Simulation summary

crystal & symmetry & case & method & net magnetic moment μ [μB per atom] & experiment \\
\hline
Cr1 Ge1 Te3 & - & freestanding sheet & PBEsol & 0.6 & - \\
Ce1 Fe1 Si1 & P4/nmm, #129 & (100) surface, 4.0 Å thick & PBE & 0.0 & - \\
Cd3CoSe2S2 & Amm2 & - & r2SCAN & 0.4 & - \\
ordered Fe6PtSi0.5Ge0.5 & I4/mmm, #139 & - & PBE & 1.8 & - \\
L10 iron platinum & - & - & PBEsol & 1.6 & net moment 1.7 μB/atom \\
B2 Fe3 Ni1 & Fmm2, #42 & (110) surface, 5.3 Å thick & LDA & 0.9 & - \\
Co1 Cu1 & P-6m2, #187 & (11-20) surface, 4.9 Å thick & r2SCAN & 0.9 & - \\
Fe2 Ni8 Pd1 Pt1 & Pm, #6 & - & revPBE & 1.0 & - \\